DFT results

| Compound | Symmetry | Case | Method | Remark | Result | measured |
|---|---|---|---|---|---|---|
| rhombohedral TcSi15N32 | R-3, #148 | - | PBE0 | - | theoretical E_g 3.49 eV | - |
| orthorhombic Ca7Ta16PoO48 | Fmm2, #42 | - | r2SCANh | - | theoretical band-gap energy (incl. SOC) 1.89 eV; D_calc 7.37 g/cm³; E_compound − E_competing phases 98 meV atom⁻¹ | - |
| monoclinic Cs2Ge2SiO7 | C2, #5 | - | r2SCAN+rVV10 | - | cell volume per atom 19.5 Å³ per atom | - |
| orthorhombic NaGaSi2O6 | Pbca, #61 | Na_i | BEEF-vdW | - | E_b of one added Na atom -1.79 eV; voltage for inserting one sodium atom -1.79 V; effective volume of one added sodium atom 24.2 Å^3; Na intercalation onset voltage -1.79 V | - |
| monoclinic As2S3 | P21/c, #14 | - | HSE06+D3 | - | cell volume per atom 21.8 Å³ per atom | volume 23.38 Å³/atom (diffraction) |
| hexagonal Hf5Al3C | P63/mcm, #193 | - | r2SCAN | - | modulus of rigidity 82 GPa; E-modulus 202 GPa | - |
| LiMg6Ni | I4/mmm | - | r2SCAN | - | D_calc 2.32 g/cm³; E_compound − E_competing phases 22 meV atom⁻¹; E_coh 2.11 eV atom⁻¹; electronic density of states at the Fermi level N(E_F) 0.33 per eV per atom | - |
| GeOsS | P212121 | - | r2SCAN+rVV10 | - | heat of formation -0.31 eV atom⁻¹ | - |
| orthorhombic Mo12FeSi3(001) surface | Pmmm, #47 | - | RPBE | - | adsorption energy of atomic oxygen at the GGA-RPBE level -1.02 eV | - |
| cubic RbZn13 | Fm-3c, #226 | - | r2SCAN | - | modulus of rigidity 59 GPa; E-modulus 140 GPa | - |
| Bi3SbTe2 | C2/c | (110) surface | r2SCAN+rVV10 | - | surface energy γ 0.30 J m⁻² | - |
| orthorhombic CoOsP | Pnma, #62 | - | r2SCAN | the magnetic order is undecided | net magnetic moment μ 0.00 μ_B/atom | - |
| rhombohedral Y3BiO6 | R-3, #148 | - | G0W0 with spin-orbit coupling | - | theoretical E_g 3.98 eV | - |
| cubic TcIr3(111) surface | Pm-3m, #221 | - | r2SCAN | on (111), nearest to Ir and Tc | r2SCAN activation energy for H2O dissociation from the gas phase 0.09 eV; H2O dissociation barrier relative to the adsorbed molecule at the r2SCAN level 0.82 eV; E_TS(H2O dissociation, r²SCAN) 0.09 eV; E_FS(H2O dissociation, adjacent fragments, r²SCAN) -0.54 eV | - |
| tetragonal SrIr8O20 | P-421m, #113 | - | r2SCAN | - | maximum local moment m_max 0.37 Bohr magnetons; magnetization 0.00 T; magnetic energy difference ΔE = E_other − E_FM (lowest-energy other order) -35 meV per magnetic atom | - |
| tetragonal Ti2TaO6(110) surface | P42/mnm, #136 | - | r2SCAN | - | ΔE_ads of undissociated CH4 at the r²SCAN level -0.18 eV | - |